C44H34N2O6 (P-1): calculated and measured properties

Volume
- calculated, rVV10: 9.025 Å³/atom
- lab: 9.26 Å³/atom (150 K, diffraction)